Computed values

- Ru2CoSn [Fm-3m]: PBE mean atomic volume 14.9 Å³ per atom
- Fe2RhCo [Cmcm], (001) slab, t_film = 6.2 Å: PBE mean nearest-neighbour distance 2.467 Å, separation of the film's two opposite outermost atomic planes 4.188 Å, shortest interatomic distance 2.384 Å
- Al3GaH12 [R-3m]: r2SCAN ΔH_f 0.03 eV/atom
- Bi2Sb4Te9 [C2/m], two-dimensional (2D) nanosheet, thickness 1 layer: PBE+D3(BJ) energy of cleavage 0.45 J m-2
- Bi3SbTe6 [Cm], two-dimensional (2D) nanosheet, thickness 1 layer: HSE06+D3(BJ) theoretical band-gap energy 1.34 eV
- AgInSe2 [P4/nmm], neutral V(Ag) defect, 32-atom supercell, elemental reference states: r2SCAN (remark: doubtful: it includes the strain energy of another functional's geometry) defect formation energy 0.47 eV
- ScAlO3 [R3c]: MACE-MPA-0+D3(BJ) (machine-learned potential) ΔH_f -3.48 eV/atom
- Cs2Pd2PtSe4 [Fmmm]: MS2 (remark: doubtful: it includes the strain energy of another functional's geometry) ΔH_f -0.75 eV/atom
- Bi2Te3 [R-3m]: PBE+D3(BJ) a-axis length 4.387 Å, c 30.28 Å, theoretical density 7.905 g/cm^3, mean nearest-neighbour distance 3.103 Å, average interlayer spacing 10.09 Å [experiment: a = 4.38, c = 30.6 Å (tellurobismuthite, natural mineral, trace Se, X-ray powder diffraction), density = 7.642 g/cm³ (tellurobismuthite)]
- Sn3PtSe8 [P2/m], neutral Pt(i) defect, 24-atom supercell, elemental reference states: r2SCAN+D3(BJ) defect formation energy 1.08 eV
- LiPF6 [R-3], neutral Li interstitial, under +3% of biaxial strain in the (0001) plane (on the ordered crystal's own axes), 32-atom cell, from the pure elements: PBE defect formation energy 0.12 eV
- Hf2VN3 [P-3m1], Zr substituting for Hf (site 1 of 2), 8.33% Zr: r2SCAN DOS near E_F (about ±0.4 eV) 0.436 states/eV per atom
- Al6PN5 [Cm]: PBEsol theoretical band-gap energy 1.39 eV
- ordered Sn0.875Ge0.125 [P-43m]: PBE theoretical density 5.343 g/cm^3, mean nearest-neighbour distance 2.789 Å, a-axis length 6.548 Å, average distance from Sn to its 4 nearest neighbors 2.850 Å, average distance from Ge to its 4 nearest neighbors 2.742 Å
- ordered Mg0.625Zn0.375 [Amm2]: PBE mean atomic volume 19.1 Å³ per atom
- Y2O3 [R-3c], (0001) slab, t_film = 14.9 Å: PBE (remark: doubtful: it includes the strain energy of another functional's geometry) specific surface energy 1.39 J m-2 [experiment: Y2O3 (cubic, Ia-3): mean surface energy = 1.66 J/m² (surface enthalpy)]
- Fe3Ni2 [C2/m], (100) slab, t_film = 17.0 Å: EAM (force field) specific surface energy 1.94 J m-2
- Li2GaPTe [P4/mmm], (110) slab, t_film = 7.7 Å: r2SCAN (remark: doubtful: it includes the strain energy of another functional's geometry) specific surface energy 0.36 J m-2
- GeSiCSn [R3m], (11-20) slab, t_film = 5.7 Å: PBEsol DOS near E_F (about ±0.2 eV) 0.487 states/eV per atom
- Sb2S3 [C2/m], sheet, 1 layer: PET-OMat-S+D3(BJ) (machine-learned potential) energy of cleavage 0.30 J m-2
- ordered GaP0.5As0.5 [Pm], S(As) defect (site 1 of 3), 1 of 6 replaced: PBEsol theoretical maximum bandgap in the neighbourhood of the Fermi energy 0.595 eV, theoretical energy gap between occupied and unoccupied states 0.000 eV [experiment: undoped GaP0.5As0.5 (alloy, F-43m): band gap = 2.05 eV]
- L21 Ni2MnSn, (110) slab, t_film = 6.3 Å: PBEsol mean nearest-neighbour distance 2.514 Å, separation of the film's two opposite outermost atomic planes 4.611 Å, shortest interatomic distance 2.453 Å
- θ-Al2O3 [C2/m]: PBEsol mean atomic volume 9.4 Å³ per atom [experiment: volume = 9.37 Å³/atom (diffraction)]
- beta-Si3N4, (0001) slab, t_film = 4.4 Å: PBEsol theoretical band-gap energy 1.26 eV [experiment: bulk Si3N4 (amorphous): band gap = 5.0 eV (298 K)]